Computed values

Compound; Space group; System; experimental value; Method; Remark; Result
Pu₂O₂Te; P-3m1, no. 164; -; -; DFT-PBEsol; doubtful; "density of electronic states g(E) within roughly 0.2 eV on either side of the Fermi level 1.839 states/eV per atom; degree of spin polarisation around E_F 99.86 %"
Cd₃HgSe₂Te₂; Amm2, no. 38; -; -; DFT-HSE06; -; "computed minimum direct band gap 0.849 eV; median optical excitation energy 5.045 eV"
YPt₂Sn; P6₃/mmc, no. 194; -; -; MS-PBEl; -; computed VBM–CBM gap 0.0 eV
selenium (Se); C2/c, no. 15; -; Se (hexagonal selenium, P3121): band gap = 1.8 eV (quoted experimental value); HSE06+D3(BJ); doubtful: the cell may not be fully relaxed; computed VBM–CBM gap 1.8 eV
CoSn; C2/m, no. 12; -; -; DFT-PBEsol; -; volume per atom 16 A^3/atom
C₂N₂S₂Se; Pnma, no. 62; at 1.5 GPa; -; DFT (LDA); -; hole conductivity effective mass (directional harmonic mean) 1.918 mₑ
Ru₄IrRhSi₂; P-4m2, no. 115; on the lattice of Fe4IrRhSi2; -; DFT-PBEsol; -; "average nearest-neighbor distance ⟨d_NN⟩ 2.478 angstrom; average nearest-neighbor distance at the 8-coordinate Ru site 2.485 angstrom"
Ti2CN; C2/m; -; -; DFT-PBEsol; -; volume per atom 10 A^3/atom
HgCuO; P2₁/m, no. 11; -; -; DFT-r2SCAN; -; volume per atom 17 A^3/atom
MnNiV₂O₇; C2, no. 5; -3% uniaxial strain along [001]; -; DFT-HSE06; "not the ground state; doubtful: it relaxed to a cell whose proportions differ from the given one's by over 8%"; computed VBM–CBM gap 3.2 eV
Pb2FeTaO6; P4/mmm; -; Pb2FeTaO6 (alloy, R3m): ordered moment = 3.08 μB (for Fe, 10 K, neutron powder diffraction); DFT-r2SCAN; "not the ground state; doubtful: the k-mesh, or the interpolation on it, may be too coarse"; maximum local spin moment 4.105 μ_B
CuHg2InS4; Cm; -; -; DFT-HSE06; -; computed VBM–CBM gap 0.7 eV
MnCo5P; P4/mmm; -; -; DFT-PBEsol; -; volume per atom 11 A^3/atom
B2 PdAl; Pm-3m; +1.6% biaxial strain in the (001) plane, other dimensions held; -; GW (G₀W₀@PBEsol); -; computed VBM–CBM gap 0.0 eV
Y₄HfRh₅; P4/mmm, no. 123; -; -; PET-OMat-S (machine-learned potential); -; volume per atom 20 A^3/atom
BaCuNiF₆; C2, no. 5; -; -; HLE16; -; maximum local spin moment 1.662 μ_B
SrMg₂Ir₄Si₄; I-42m, no. 121; at 2.5 GPa; -; DFT-r2SCAN; -; relative volume change -1.612 %
KNaBeGeBr6; R3; -; -; DFT-PBEsol; -; heat of formation -1.2 eV/atom
beryllium selenide (BeSe); P6₃/mmc, no. 194; at 8 GPa; BeSe (zincblende, F-43m) at ambient pressure: smallest direct gap = 5.5 eV (direct gap at zone centre); DFT-HSE06; -; "computed minimum direct band gap 3.425 eV; hole conductivity effective mass (directional harmonic mean) 0.377 mₑ"
CdZn₄S₂Se₃; Imm2, no. 44; -; -; PBEsol+D3(BJ); -; volume per atom 21 A^3/atom
GaBNSb; Cmm2; -; -; rVV10; -; "density of electronic states g(E) within roughly 0.2 eV on either side of the Fermi level 0.253 states/eV per atom; average Fermi velocity 6.127 10⁵ m/s"
Ca₄Hf₃RuO₁₂; P4/mmm, no. 123; -; -; DFT-PBEsol; -; magnetic moment per atom 0.1 Bohr magnetons per atom
Cu₃Mo₁₃; Amm2, no. 38; +2.25% shear strain between [100] and [001]; -; DFT-r2SCAN; -; "density of electronic states g(E) within roughly 0.4 eV on either side of the Fermi level 0.769 states/eV per atom; energy difference ΔE with respect to the unstrained lattice 2.428 meV per atom; σ_shear 2.307 GPa"
Cd₄SnS₂Se₃; R-3m, no. 166; on the lattice of Pb4SnS2Se3; -; LAK; doubtful: the gap is so narrow that the bands may be crossed or inverted; computed minimum direct band gap 0.905 eV